Computed values

Rb3CrBr6 (space group I4/mmm) was studied in DFT (PBEsol), where its lattice parameter a equals 8.161 Å, its lattice constant c equals 11.69 Å, its density ρ equals 3.359 g/cc, its nearest-neighbor distance averaged over all atoms equals 2.739 Å, its min. Rb–1NN distance equals 3.290 Å and its first-shell Rb bond distance (max.) equals 3.343 Å.
Within DFT (PBE), Ge2 Ni3 Pd1 Si2 (space group Pm, #6) (biaxial ε∥ = -2%, (001) plane) is found to have a computed band gap Eg of 0.00 eV.
Within DFT (PBEsol), orthorhombic InS (space group Pnnm) (+4.5% shear strain between [100] and [001]) is found to have a softest optical mode frequency at q = 0 (negative if unstable) of 39.41 cm⁻¹.
Cl4 Cr4 O1 S3 (space group Pmm2, #25) was studied in r2SCAN meta-GGA, where its maximum local spin moment equals 3.087 μ_B.
Within AM05, Ni1 Pt1 (space group R3̄m, #166) (with the lattice vectors of NiCu) is found to have a magnetic moment per atom of 0.35 μB per atom. In experiments on unstrained Ni0.5Pt0.5 (alloy, Fm-3m), the saturation moment per atom is 0.22 μB (average moment per atom).
An atomically thin sheet of ordered ZrS₀.₅Se₁.₅ was studied in HSE06 hybrid DFT, where its computed Eg^dir equals 1.088 eV.
PtCu2Al2 (space group R3m) was studied in r2SCAN meta-GGA, where its average DOS within approximately ±0.2 eV of the Fermi level equals 0.374 states/eV per atom.
Within DFT (PBEsol), Ag3 Fe2 Pd3 (space group P4mm, #99) (remark: doubtful: it includes the strain energy of another functional's geometry) is found to have a ΔHf of 0.14 eV per atom.
Within DFT (PBE), Mo1 N7 W6 (space group P6̄m2, #187) (ε_biax = +3% in the (112̄0) plane, all other strains zero) is found to have an average DOS within approximately ±0.4 eV of the Fermi level of 0.559 states/eV per atom.
Within MACE-MPA-0 (machine-learned potential), SrFe2TiO6 (space group R3) is found to have an elastic modulus C44 of 46.84 GPa, a Poisson's ratio from the Hill-averaged bulk and shear moduli of 0.335, a vL (polycrystal) of 6.905 km s⁻¹, a S-wave velocity of the polycrystalline material of 3.442 km s⁻¹ and a Debye temperature derived from elastic moduli of 505.1 K.
Within DFT (PBEsol), ordered In₀.₅Ga₀.₅As (space group P3m1, #156) (biaxial ε∥ = +0.75%, (112̄0) plane) (remark: without LO-TO splitting) is found to have a highest optical phonon frequency at Γ of 245 cm⁻¹.
Within DFT (PBEsol), As1 Mn2 Na2 P1 (space group P4mm, #99) (AFM, alternating (100) planes) (remark: doubtful: the gap is so narrow that the bands may be crossed or inverted) is found to have a computed band gap Eg of 0.10 eV.
Cl8 Li6 Zn1 (space group Fm3̄m, #225) was studied in MACE-MPA-0 (machine-learned potential) (remark: without LO-TO splitting), where its highest optical phonon frequency at Γ equals 386 cm⁻¹.
Within vdW-DF2, an atomically thin sheet of Mo1 Re1 Se4 is found to have an average DOS within approximately ±0.2 eV of the Fermi level of 0.543 states/eV per atom.
Within RPBE, B2 CdAu (space group Pm-3m) is found to have an average DOS within approximately ±0.2 eV of the Fermi level of 0.265 states/eV per atom.
Cd6S2Se3Te (space group P31m) was studied in DFT (PBEsol), where its incompressibility equals 53 GPa.
Within SCAN, Re1 S3 Ta1 Te1 (space group P3m1, #156) (remark: doubtful: it includes the strain energy of another functional's geometry) is found to have a ΔHf of -0.45 eV per atom.
As3 Hg2 I1 (space group C2/c, #15) was studied in PET-MAD-S 1.6 (machine-learned potential), where its ΔHf equals -0.16 eV per atom.
potassium tetrafluoroaluminate (space group I4̄m2, #119) (shear strain of +1.5% between the [100] and [001] directions) was studied in PET-OMAD-S (machine-learned potential), where its strain energy per atom equals 0.077 meV atom⁻¹ and its tangential stress equals 0.112 GPa.
Co1 Ni1 (space group P4/mmm, #123) was studied in MACE-MPA-0 (machine-learned potential), where its mean atomic volume equals 10.9 Å3/atom.
Within r2SCAN meta-GGA, Ag1 Ti2 (space group I4/mmm, #139) (remark: without LO-TO splitting) is found to have a highest optical phonon frequency at Γ of 294 cm⁻¹.
Within DFT-LDA, zinc-blende ZnS (space group F-43m) (+2.4% biaxial strain in the (001) plane, other dimensions held) is found to have a me* of 0.16 m0. Measurements on unstrained ZnS (cubic, F-43m) find an electron mass of 0.34 m_e.
Within rev-vdW-DF2, Cl1 Ni3 P1 Sb2 (space group C2, #5) (-2% [001] uniaxial strain) is found to have a computed band gap Eg of 0.00 eV.
Hf3PtS8 (space group P2/m) was studied in HSE06@PBE, where its computed Eg^dir equals 1.877 eV.